First-principles data

According to DFT-PBEsol, In2GaP3 (space group P3m1) (-0.75% biaxial strain in the (0001) plane) has a mean atomic volume of 23 Å³ per atom.

At the DFT-PBEsol level, CMgScSnTi (space group Pmmm, orthorhombic) (+2.25% uniaxial strain along [010]) shows a mean atomic volume of 17 Å³ per atom.

According to SevenNet-0 (machine-learned potential), ceria (CeO2) (space group Fm-3m, cubic) has a mean atomic volume of 14 Å³ per atom. As measured, it has a volume of 13.18 Å³/atom (298 K, diffraction).

According to DFT-r2SCAN, Na2PtF6 (space group Fm-3m) has a mean atomic volume of 13 Å³ per atom.

According to DFT-HSE06, NbRu6Si4W (space group I4/mmm, tetragonal) (+1% uniaxial strain along [001]) has a mean atomic volume of 13 Å³ per atom.

At the DFT-HSE06 level, Mo2RuCu (space group Cmmm) shows a mean atomic volume of 14 Å³ per atom.

According to DFT-r2SCAN, Cu2MgSnTe4 (space group I-42m, tetragonal) has a mean atomic volume of 30 Å³ per atom.

According to DFT (LDA), CoGa5La (space group P4/mmm, tetragonal) has a mean atomic volume of 18 Å³ per atom.